F7SnY (space group P2_1, no. 4); HSE06 hybrid DFT; computed electronic band gap 7.5 eV
Ge7HfSe16 (space group P-4, no. 81); HSE06 hybrid DFT; computed electronic band gap 2.0 eV
Lu2S3 (space group R-3m, no. 166); r2SCAN+D4; computed electronic band gap 2.5 eV [experimental value: Lu2S3 (R-3c): band gap = 3.2 eV]
PbS2Sr (space group I4_1/amd, no. 141); HSE06 hybrid DFT; computed electronic band gap 2.2 eV
CaO6SrTi2 (space group Pmn2_1, no. 31); HSE06 hybrid DFT; computed electronic band gap 3.8 eV
GeHfO4 (space group I4_1/amd, no. 141); G0W0 with spin-orbit coupling; computed electronic band gap 7.0 eV
MoTeF10 (space group P21); G0W0 with spin-orbit coupling; computed electronic band gap 5.8 eV
ISbSeSnTe (space group P321, no. 150); HSE06 hybrid DFT; computed electronic band gap 0.9 eV
AcF5Rb2 (space group Cmcm, no. 63); HSE06 hybrid DFT; computed electronic band gap 7.7 eV
BeO7Pb2Si2 (space group P4_2/mnm, no. 136); r2SCAN meta-GGA; computed electronic band gap 3.9 eV
Sr3PtSn2O9 (space group P21/c); HSE06 hybrid DFT; computed electronic band gap 2.8 eV
PdS2 (space group Pbca, no. 61); HSE06 hybrid DFT; computed electronic band gap 1.2 eV
Cs2NaAlAs2 (space group Ibam); HSE06 hybrid DFT; computed electronic band gap 2.1 eV
AlLiMg4Te8Zn2 (space group I-4m2, no. 119); HSE06 hybrid DFT; computed electronic band gap 2.0 eV
Li2SnTe4Zn (space group I-4, no. 82); G0W0 with spin-orbit coupling; computed electronic band gap 2.0 eV
Ra7Ba25O32 (space group P-6m2); HSE06 hybrid DFT; computed electronic band gap 3.8 eV